{"compound": "rhombohedral K3Rh9In3Sn8 intermetallic", "space_group": "R-3m", "method": "r2SCAN+rVV10", "magnetization M [μB/atom]": 0.0}
{"compound": "TaNb2Bi", "space_group": "P4/nmm", "method": "DFT-r2SCAN", "magnetization M [μB/atom]": 0.0}
{"compound": "Co3Ni4Ga5", "space_group": "P3m1", "method": "DFT-r2SCAN", "magnetization M [μB/atom]": 0.0}
{"compound": "tetragonal NiW2O6 (nickel tungsten oxide)", "space_group": "P4_2/mnm", "method": "r2SCAN+U", "magnetization M [μB/atom]": 0.0}
{"compound": "orthorhombic Ti2TaIr3 intermetallic", "space_group": "Pmma", "method": "DFT-r2SCAN", "magnetization M [μB/atom]": 0.0}
{"compound": "Mg8Hg3MoSbTe11", "space_group": "P1", "method": "r2SCAN+rVV10", "remark": "the magnetic order is undecided", "magnetization M [μB/atom]": 0.1}
{"compound": "tetragonal Tl2VO4(AsO4)", "space_group": "I-4", "method": "r2SCAN+rVV10", "magnetization M [μB/atom]": 0.0}
{"compound": "monoclinic technetium trioxide fluoride", "space_group": "P2_1/c", "method": "r2SCAN+rVV10", "magnetization M [μB/atom]": 0.0}
{"compound": "triclinic Ag6Mn5AuF36 (silver manganese gold fluoride)", "space_group": "P-1", "method": "r2SCANh", "remark": "the magnetic order is undecided", "magnetization M [μB/atom]": 0.2}
{"compound": "orthorhombic Zn2Al2Se5 (zinc aluminum selenide)", "space_group": "Cmc2_1", "method": "DFT-r2SCAN", "magnetization M [μB/atom]": 0.0}
{"compound": "hexagonal Rb5AgP2 (rubidium silver phosphide)", "space_group": "P6_3/mmc", "method": "DFT-r2SCAN", "magnetization M [μB/atom]": 0.0}
{"compound": "tetragonal Ba4As2Se", "space_group": "I-42d", "method": "r2SCANh", "magnetization M [μB/atom]": 0.0}
{"compound": "orthorhombic CaCu2O4 (calcium copper oxide)", "space_group": "Ccce", "method": "DFT-PBEsol", "magnetization M [μB/atom]": 0.0}
{"compound": "tetragonal Mo4RuOsSi2 (molybdenum ruthenium osmium silicide)", "space_group": "P4mm", "method": "DFT-PBEsol", "magnetization M [μB/atom]": 0.0}
{"compound": "monoclinic Ca24Mg7AuO32 (calcium magnesium gold oxide)", "space_group": "C2/m", "method": "PBE0", "remark": "the magnetic order is undecided", "magnetization M [μB/atom]": 0.0}
{"compound": "monoclinic NaBiSiO5", "space_group": "C2/c", "method": "DFT-r2SCAN", "magnetization M [μB/atom]": 0.0}
{"compound": "NaNbN2", "space_group": "C2/c", "method": "DFT-r2SCAN", "magnetization M [μB/atom]": 0.0}
{"compound": "SrNbO3", "space_group": "Cmcm", "method": "DFT-r2SCAN", "magnetization M [μB/atom]": 0.0}
{"compound": "orthorhombic nickel titanium trioxide", "space_group": "Imm2", "method": "DFT-r2SCAN", "magnetization M [μB/atom]": 0.0, "measured": "NiTiO3 (R-3): saturation moment per atom = 0.446 μB (in a saturating field, 1.5 K, pulsed-field magnetisation)"}
{"compound": "orthorhombic CaVO3", "space_group": "Pnma", "method": "DFT-r2SCAN", "magnetization M [μB/atom]": 0.2}
{"compound": "cubic K3BiS3 (potassium bismuth sulfide)", "space_group": "P2_13", "method": "DFT-r2SCAN", "magnetization M [μB/atom]": 0.0}
{"compound": "hexagonal KTaW6S14 (potassium tantalum tungsten sulfide)", "space_group": "P-6", "method": "r2SCAN+rVV10", "magnetization M [μB/atom]": 0.0}
{"compound": "tetragonal BaCuTeF", "space_group": "P4/nmm", "method": "DFT-r2SCAN", "magnetization M [μB/atom]": 0.0}
{"compound": "KCuU2V2O12", "space_group": "Pc", "method": "DFT-r2SCAN", "magnetization M [μB/atom]": 0.0}